optB88-vdW gives Ga$_{5}$SbAs$_{4}$ (I$\bar{4}$, no. 82) (remark: doubtful: it includes the strain energy of another functional's geometry) a formation enthalpy of -0.28 eV per atom. DFT-PBEsol gives CaAg2GeSi (I4mm) an in-plane ρ$_{0}$ × λ (⊥ c) of 17.25 10⁻¹⁶ Ω m², a ρλ along the c-axis of 11.53 10⁻¹⁶ Ω m², a Poisson's ratio (Voigt–Reuss–Hill average) of 0.301, an isotropic aggregate V$_{P}$ of 4.671 km s⁻¹, a polycrystalline transverse sound velocity of 2.493 km s⁻¹ and a Debye temperature from elastic constants of 309.9 K. DFT-PBEsol gives RbMgAuSe2 (P2/c) (remark: doubtful: it relaxed to a cell whose proportions differ from the given one's by over 8%) an effective mass of electrons of 0.32 mₑ. DFT-HSE06 gives Zr$_{3}$P$_{4}$ (I$\bar{4}$3d, no. 220) a formation enthalpy of -1.26 eV per atom. MN12-SX gives MoPbSe$_{4}$ (I4$_{1}$/a, no. 88) a calculated minimum direct band gap of 1.091 eV. MACE-MPA-0 (machine-learned potential) gives BiIn$_{4}$Sb$_{3}$ (P$\bar{4}$3m, no. 215) (+2.4% uniaxial strain along [001], other dimensions held) a frequency of the lowest Γ-point optical mode (negative values denote imaginary frequencies) of 40.52 1/cm. As measured, unstrained MnP4 (P-1) has a volume of 14.61 Å³/atom (diffraction). DFT-PBEsol predicts that 2-MnP4 (P-1) (-2% biaxial strain in the (010) plane) has a V/N of 13.7 Å3/atom. LAK gives Al$_{2}$TiZr (P4/mmm, no. 123) a calculated band gap of 0.00 eV. SevenNet-l3i5 (machine-learned potential) gives ZnCuTiMg (F$\bar{4}$3m, no. 216) (+3% biaxial strain in the (110) plane) a V/N of 16.1 Å3/atom. Experiment gives PbO (P4/nmm) at ambient pressure a volume of 19.83 Å³/atom (295 K, diffraction). DFT (LDA) gives lead monoxide (Pnma, no. 62) (at 1 GPa) a V/N of 17.3 Å3/atom. DFT-PBEsol gives SnSi$_{3}$Ge$_{4}$ (Pm, no. 6) a formation enthalpy of 0.05 eV per atom. DFT (LDA) predicts that TiSn$_{2}$S$_{3}$Se$_{3}$ (R3, no. 146) has a V/N of 22.4 Å3/atom. rVV10 predicts that BiSbTe$_{5}$ (Cm, no. 8) (-3% uniaxial strain along [010]) has a calculated band gap of 0.33 eV. HSEsol predicts that Zr4CN2 (I-4m2) has a V/N of 13.8 Å3/atom. DFT-PBEsol predicts that TlPbRbBr$_{6}$ (P312, no. 149) has a single-crystal elastic constant C33 of 8.13 GPa, a single-crystal elastic constant C44 of 4.50 GPa, a Poisson's ratio (Voigt–Reuss–Hill average) of 0.357, an isotropic aggregate V$_{P}$ of 1.773 km s⁻¹, a polycrystalline transverse sound velocity of 0.837 km s⁻¹ and a Debye temperature from elastic constants of 82.35 K. Experimentally, AlN (F-43m) has a smallest direct gap of 5.93 eV (film, spectroscopic ellipsometry). vdW-DF-cx predicts that aluminum nitride (R3m, no. 160) (+1.6% uniaxial strain along [0001]) has a calculated minimum direct band gap of 4.093 eV. rev-vdW-DF2 gives W3Mo3Al2 (R32) a V/N of 15.4 Å3/atom. AM05 predicts that PbRhTiLi (F$\bar{4}$3m, no. 216) (+1% uniaxial strain along [001]) (remark: without LO-TO splitting) has a maximum zone-center phonon frequency (no LO-TO splitting) of 392 1/cm. MACE-MPA-0 (machine-learned potential) gives CuPdLa$_{2}$Ge$_{2}$ (P$\bar{6}$m2, no. 187) a frequency of the lowest Γ-point optical mode (negative values denote imaginary frequencies) of 43.31 1/cm. PET-MAD-S 1.6 (machine-learned potential) gives Zn$_{2}$AuCa (R3m, no. 160) a G$_{VRH}$ of 22.84 GPa, a Young's modulus (Voigt–Reuss–Hill average) of 59.65 GPa, a single-crystal elastic constant C11 of 113.1 GPa, a single-crystal elastic constant C12 of 47.09 GPa, a single-crystal elastic constant C13 of 30.09 GPa and a single-crystal elastic constant C33 of 56.28 GPa. PET-OMat-S (machine-learned potential) gives SnMoS$_{2}$Te$_{2}$ (C2, no. 5) a V/N of 38.4 Å3/atom. revTPSS gives Al4SbAs3 (P-43m) an effective mass of electrons of 0.18 mₑ. DFT-r2SCAN gives InCsF$_{2}$Cl$_{2}$ (P4/mmm, no. 123) an effective mass of electrons of 0.42 mₑ. DFT-PBEsol gives Sn$_{8}$AuAg (C222, no. 21) (+2% biaxial strain in the (100) plane) (remark: doubtful) a mean density of states in a window of roughly ±0.2 eV centred on E$_{F}$ of 0.453 states/eV per atom and a strain energy of 5.381 meV per atom.